We ran PET-MAD-S 1.6 (machine-learned potential) on SrCuZnGe$_{2}$ (space group I-4m2) ((001) biaxial strain, ε = +1.5%) and found that its average volume per atom is 19.5 Å^3/atom. Experiment gives FeSe2 (Pnnm) a volume of 16.52 Å³/atom (198 K, diffraction). When marcasite-type FeSe2 (space group Pnnm) is calculated with LDA (remark: doubtful), the average volume per atom is 16.1 Å^3/atom. We ran PBEsol on HfZr$_{2}$CN$_{2}$ (space group P3m1) and found that its average volume per atom is 12.0 Å^3/atom. We ran PET-OMat-S (machine-learned potential) on ZnY$_{2}$SnS$_{6}$ (space group P-6m2) and found that its average volume per atom is 24.3 Å^3/atom.